| compound | space group | system | lab value | method | result |
|---|---|---|---|---|---|
| orthorhombic Ru3HfSc2Si3 | Amm2, orthorhombic | - | - | PBEsol | Debye temperature from elastic constants 481.3 K |
| tetragonal GaInHf2 | P4/mmm, tetragonal | - | - | r²SCAN+SOC | DOS within ~0.2 eV of E_F 0.610 states/eV per atom |
| orthorhombic Ti2PbO5 | Pmmn, orthorhombic | at p = 6 GPa | - | HSE06 | computed minimum direct band gap 3.385 eV |
| tetragonal Ag2Li4La | I4/mmm, tetragonal | - | - | HSEsol+SOC | DOS within ~0.2 eV of E_F 0.484 states/eV per atom |
| aluminum nitride | - | -0.75% (11-20) biaxial strain | unstrained AlN (P63mc): volume = 10.43 Å³/atom (diffraction) | revTPSS | volume per atom 10 Å3/atom |
| SiSeO | I212121 | - | - | r2SCAN | Se–neighbour distance averaged over the 2 closest atoms 2.260 angstrom |
| TiTeHBr | R3m | - | - | rVV10 | volume per atom 19 Å3/atom |
| Fr2MgZnI6 | P-3m1 | - | - | PBEsol | volume per atom 39 Å3/atom |
| orthorhombic ZnCdSSe | Pmm2, orthorhombic | +2.4% (001) biaxial strain, out-of-plane dimension fixed | Cd0.5Zn0.5S0.5Se0.5 (wurtzite, P63mc): band gap = 2.45 eV (film, 300 K, optical transmission) | PBE0 | computed minimum direct band gap 2.538 eV |
| hexagonal ZnLaGe | P-6m2, hexagonal | - | - | PBEsol | DOS within ~0.4 eV of E_F 0.649 states/eV per atom; highest zone-center phonon frequency of the computed cell 242.8 1/cm |
| orthorhombic ZnRb2O2 | Ibam, orthorhombic | - | - | LDA | computed minimum direct band gap 2.066 eV |
| SrAgZn | Imm2 | - | - | PET-OMAD-S (machine-learned potential) | volume per atom 24 Å3/atom |
| tetragonal lead orthosilicate | I4/mmm, tetragonal | - | - | WC | min. optical phonon freq. at Γ (imag. as negative) -57.00 1/cm |
| orthorhombic Pt4RhFe | Amm2, orthorhombic | - | - | MACE-MPA-0 (machine-learned potential) | bulk elastic modulus 227 GPa |
| orthorhombic magnesium orthovanadate | Cmce, orthorhombic | +0.5% (100) biaxial strain | - | MACE-MPA-0 (machine-learned potential) | volume per atom 12 Å3/atom |
| B19 PtMo | - | +1% axial strain along [001] at fixed cross-section | - | r2SCAN | min. optical phonon freq. at Γ (imag. as negative) 92.95 1/cm |